Calculated properties

VWSi4 in Cmmm, #65; PET-OMAD-S (machine-learned potential); volume: 13 Å³/atom
Nd2CuO4 in I4/mmm; SevenNet-l3i5 (machine-learned potential); volume: 14 Å³/atom; vs experiment: volume = 13.57 Å³/atom (293 K, diffraction)